Formula	Space group	Case	expt.	Method	Result
stannite CZGeSe	-	-	volume = 21.73 Å³/atom (diffraction)	DFT (LDA)	average volume per atom 20.7 Å3/atom
BaHMgP	#186	-	-	WC	average volume per atom 22.7 Å3/atom
O7Si2SnTi	#5	-	-	DFT-r2SCAN	enthalpy of formation -2.71 eV atom⁻¹
B2 CoAl	Pm-3m	+3% biaxial strain in the (111) plane	-	MS-PBEl	D(E) averaged from about 0.2 eV below to about 0.2 eV above E_F 0.457 states/eV per atom; average band velocity magnitude at E_F 2.671 10⁵ m/s; energy difference ΔE with respect to the unstrained lattice 26.92 meV atom⁻¹; mean in-plane stress σ_∥ (positive = tensile) 12.09 GPa
BaO8PbTi3	#8	-	-	SevenNet-l3i5 (machine-learned potential)	enthalpy of formation -2.77 eV atom⁻¹
Ta2Ti2GeSi	P4mm	+2.25% shear strain between [110] and [001]	-	DFT-PBEsol	lowest zone-center optical phonon frequency (negative if imaginary) 83.12 1/cm
WC-type niobium(III) nitride	-	applied [11-20]–[0001] shear of +1.2%	-	DFT-r2SCAN	average nearest-neighbor distance 2.219 Å; minimum first-shell coordination distance d_min of N 2.219 Å; d_max from N to its first coordination shell 2.242 Å
ordered Cd0.75Zn0.25S	#215	under 1.5 GPa	-	MS2	theoretical direct gap E_g,dir 1.635 eV